Calculated properties

PET-OMat-S (machine-learned potential) predicts that Ag₂PdP₂O₇ (No. 15) (-2% equibiaxial strain in (010)) has a volume of 14.5 Å³ per atom. When unstrained Ag2PdP2O7 (C2/c) is measured, the volume is 13.71 Å³/atom (293 K, diffraction).

DFT-PBE gives rock-salt PbTe (Fm-3m) a volume of 35.4 Å³ per atom. Experimentally, it has a volume of 33.60 Å³/atom (diffraction).

DFT-PBEsol predicts that ZrSnSe4 (Cmmm) (at 3 GPa) has a volume of 25.4 Å³ per atom.

MACE-MPA-0+D3(BJ) (machine-learned potential) gives ordered Sc₀.₈In₀.₂N (No. 166) a volume of 11.5 Å³ per atom.

DFT-PBE predicts that HfZrO4 (C2/m) has a volume of 14.4 Å³ per atom.

DFT (r2SCAN) gives YScAlN₃ (No. 44) a volume of 11.6 Å³ per atom.

DFT (LDA) predicts that 2H-WTe₂ has a volume of 23.9 Å³ per atom.

DFT (r2SCAN) predicts that Cs2TlInF6 (Fm-3m) has a volume of 21.1 Å³ per atom.

PBE+D4+SOC predicts that ordered HgS₀.₅Te₀.₅ (No. 115) (uniaxial strain ε = +1.5% along [001]) has a volume of 30.2 Å³ per atom.

WC predicts that alpha-quartz SiO₂ has a volume of 13.0 Å³ per atom. As measured, SiO2 (P3221) has a volume of 12.56 Å³/atom (diffraction).

DFT-PBE gives ordered PbHf₀.₅Ti₀.₅O₃ (No. 160) a volume of 13.6 Å³ per atom.

DFT-PBE gives ordered Cd₀.₂₅Hg₀.₂₅Zn₀.₅S (No. 8) (3 GPa) a volume of 22.2 Å³ per atom.